At the r2SCAN level, cubic AlPdTiLi (space group F-43m, no. 216) shows a mean lattice thermal conductivity at 300 K of 15.48 W/(m K) and a mean lattice thermal conductivity at 300 K with a single isotope of each element of 16.63 W/(m K). According to HSE06, orthorhombic AlZn2Cu (space group Pmm2, no. 25) has a volume of 14 Å³ per atom. Experiment gives unstrained CaS (Fm-3m) a volume of 23.03 Å³/atom (diffraction). At the PBEsol level, hexagonal CaS (space group P63/mmc, no. 194) (ε_[11-20] = -1%, uniaxial) shows a volume of 23 Å³ per atom. According to r2SCAN, Ti3NbMoAl (space group I4/mmm) has a volume of 17 Å³ per atom. According to PBEsol, wurtzite InP (space group P63mc, no. 186) (ε_[11-20] = -1.6%, uniaxial) has a lowest optical phonon at the zone centre (negative if imaginary) of 49.30 cm⁻¹. At the PET-MAD-S 1.6 (machine-learned potential) level, trigonal SnSi5C6 (space group P31m, no. 157) shows a lowest optical phonon at the zone centre (negative if imaginary) of 194.4 cm⁻¹, a mean lattice thermal conductivity at 300 K of 128.1 W/(m K), a lattice thermal conductivity across the c axis at 300 K of 126.3 W/(m K), a lattice thermal conductivity along the c axis at 300 K of 131.8 W/(m K) and a mean lattice thermal conductivity at 300 K with a single isotope of each element of 147.9 W/(m K). At the PBEsol level, tetragonal ordered W0.5Mo0.5Si1.75Ge0.25 (space group I4mm, no. 107) shows a longitudinal speed of sound in a polycrystal of 7.476 km/s, a transverse speed of sound in a polycrystal of 4.736 km/s and an elastic Debye temperature of 651.2 K. At the optB86b-vdW level, V3PtN (space group Pmmm) (remark: doubtful: it includes the strain energy of another functional's geometry) shows a formation energy of -0.8 eV per atom.